Crystal, Symmetry, System, experiment, Functional, Remark, Result
briartite (Cu₂FeGeS₄), -, -, "ordered moment 3.5 μB (for Fe, give or take 0.3, at 4.2 K, by neutron diffraction, on a powder)", PBE, not the ground state, electronic DOS in a window of about ±0.2 eV centered on the Fermi energy 0.238 states/eV per atom; DOS spin polarization near E_F -52.42 %; highest spin moment of any atom 2.994 μB
orthorhombic FeCoPt₂B₂, Fmm2, -, -, LDA, -, magnetic moment 0.54 μB/atom
monoclinic Ge₂STe, Pm, "biaxial ε_∥ = +1.6%, (001) plane", -, PET-OMat-S (machine-learned potential), without LO-TO splitting, highest-frequency Γ mode without LO–TO splitting 262 1/cm
NbTaAl6, C2/m, -, -, LDA, -, ΔE_f -0.39 eV/atom
CoNiBr4, -, "sheet, +0.75% biaxial strain in its plane", -, LDA+U, -, magnetic moment 0.83 μB/atom
orthorhombic NaLaZr₂O₆, Imm2, -, -, WC, -, computed energy gap 3.78 eV
monoclinic AuCu₂Sn₃, Cm, "biaxial ε_∥ = +0.75%, (001) plane", -, r²SCAN+D3(BJ), -, "electronic DOS in a window of about ±0.4 eV centered on the Fermi energy 0.339 states/eV per atom; ΔE vs. the undeformed cell 0.855 meV per atom; average in-plane normal stress (+ tensile, − compressive) 1.006 GPa"
trigonal HgCd₃S₂Te₂, P3m1, -, -, rSCAN, -, computed energy gap 0.00 eV
WMoSe₄, -, "2D slab, under an in-plane biaxial strain of +1%", -, PET-OMat-S (machine-learned potential), -, ΔE vs. the undeformed cell 2.516 meV per atom; mean normal membrane stress (tension positive) 1.244 N/m
rhombohedral NiCo₃Si₄, R3, -, -, PET-OMat-S (machine-learned potential), -, atomic volume 11.0 A^3/atom
tetragonal Hf₄NbN₅, I4/mmm, "biaxial ε_∥ = +1.5%, (001) plane", -, PET-OMat-S (machine-learned potential), -, "ΔE vs. the undeformed cell 9.026 meV per atom; average in-plane normal stress (+ tensile, − compressive) 8.054 GPa"
orthorhombic Fe₄Co₃Pd, Cmmm, -, -, PET-OMat-S (machine-learned potential), -, compression modulus 169 GPa
rhombohedral CaNi₄O₈, R3̄m, "biaxial ε_∥ = -1.2%, (0001) plane", -, LDA, -, computed energy gap 0.00 eV
SnZrO3, Pm-3m, on the lattice of PbZrO3, -, PET-OMAD-S (machine-learned potential), -, compression modulus 156 GPa
trigonal AgSbCl₂I₂, P3m1, -, -, r²SCAN+rVV10, -, electronic DOS in a window of about ±0.2 eV centered on the Fermi energy 0.495 states/eV per atom
orthorhombic Al₃GaSb₂As₂, Pmm2, -, -, PBE, -, direction-averaged hole mass m_h (harmonic mean) 0.151 m_0
Fe3SnGe, R3m, -, -, PBE, -, magnetic moment 1.19 μB/atom
rhombohedral FeTiO₃, R3̄, same cell size and shape as FeNiO₃, -, PBE, -, magnetic moment 0.80 μB/atom
orthorhombic Ge₃SnZr₂O₉, Cmmm, under an applied pressure of 12 GPa, -, vdW-DF-C09, -, electron effective mass 0.37 m_0
orthorhombic InAl₂SbAs₂, Imm2, -, -, PET-OMat-S (machine-learned potential), -, Θ_D (elastic) 277.9 K
rhombohedral YCl, R3̄m, -, -, LDA, -, atomic volume 25.4 A^3/atom
cubic RbCdF₃, Pm3̄m, same cell size and shape as CsCdF₃, -, GW (G0W0 from PBE), -, computed energy gap 6.13 eV
orthorhombic SrCaO₂, Pnma, -, -, PET-OMat-S (machine-learned potential), without LO-TO splitting, highest-frequency Γ mode without LO–TO splitting 549 1/cm
rhombohedral SnSi₆C₇, R3m, uniaxial strain ∥ [0001]: -2.25%, -, PBEsol, -, mean transverse strain ε_trans 0.280 %